{"formula": "AuAlSSe", "sg": "I212121, no. 24", "xc": "PET-MAD-S 1.6 (machine-learned potential)", "formation energy [eV atom⁻¹]": -0.65}
{"formula": "CsNS3", "sg": "R3m, no. 160", "xc": "DFT-HSE06", "orientationally averaged effective hole mass (harmonic average) [mₑ]": 1.548, "stiffness matrix element C11 [GPa]": 16.96, "stiffness matrix element C12 [GPa]": 7.07, "stiffness matrix element C13 [GPa]": 1.30, "stiffness matrix element C33 [GPa]": 5.93}
{"formula": "Sc3Tl2InTe6", "sg": "C2/m, no. 12", "xc": "r2SCAN+rVV10", "formation energy [eV atom⁻¹]": -1.06}
{"formula": "15R-ZnS", "sg": "R3m", "case": "+1.2% uniaxial strain along [11-20]", "xc": "vdW-DF3-opt1", "theoretical band gap [eV]": 1.95, "observed": "ZnS (sphalerite, F-43m): band gap = 3.8 eV (p-type)"}
{"formula": "MgCdAg2", "sg": "Fm-3m, no. 225", "xc": "DFT-r2SCAN", "e-ph coupling constant": 0.284, "electron mean free path (EMFP) at 300 K [nm]": 22.26}
{"formula": "CaNiPb", "sg": "P4/nmm, no. 129", "xc": "DFT (LDA)", "theoretical band gap [eV]": 0.00}
{"formula": "NaTl2AlF6", "sg": "Fm-3m", "xc": "SevenNet-l3i5 (machine-learned potential)", "bulk elastic modulus [GPa]": 42}
{"formula": "bismuth oxyselenide", "sg": "I4/mmm, no. 139", "xc": "WC", "cell volume per atom [Å^3/atom]": 18.2, "observed": "volume = 18.49 Å³/atom (diffraction)"}
{"formula": "SnH4", "sg": "C2/c", "xc": "r2SCAN+D3(BJ)-ATM", "theoretical band gap [eV]": 5.32}
{"formula": "MgCdHg2Se4", "sg": "I-42m, no. 121", "xc": "DFT-PBEsol", "bulk elastic modulus [GPa]": 50}
{"formula": "Ti4CoAg", "sg": "P4/mmm, no. 123", "xc": "DFT-PBEsol", "polycrystalline transverse sound velocity [km s⁻¹]": 3.106, "Debye temperature (elastic) [K]": 416.9}
{"formula": "Ga4BP5", "sg": "R3m", "xc": "DFT-HSE06", "theoretical band gap [eV]": 1.42}
{"formula": "B2 NiAl", "sg": "Pm-3m", "xc": "r2SCAN+rVV10", "cell volume per atom [Å^3/atom]": 11.7, "observed": "volume = 11.96 Å³/atom (diffraction)"}
{"formula": "SrRhGa", "sg": "P4/nmm, no. 129", "case": "+0.75% (001) biaxial strain", "xc": "DFT-HSE06", "lowest ω_opt(Γ) (< 0 if imaginary) [cm-1]": 91.42}
{"formula": "Pt2CuGa", "sg": "Fm-3m, no. 225", "xc": "DFT-HSE06", "cell volume per atom [Å^3/atom]": 14.0}
{"formula": "LiScSSe", "sg": "P3m1, no. 156", "xc": "DFT-r2SCAN", "cell volume per atom [Å^3/atom]": 21.1}